How well do first-principles methods describe PrTe2Se (Cmcm)?

### Volume
| source | value | notes |
|---|---|---|
| optB86b-vdW | 29.31 Å³/atom | calculated |
| r2SCAN+rVV10 | 29.43 Å³/atom | calculated |
| lab | 28.43 Å³/atom | diffraction |
| lab | 28.49 Å³/atom | diffraction |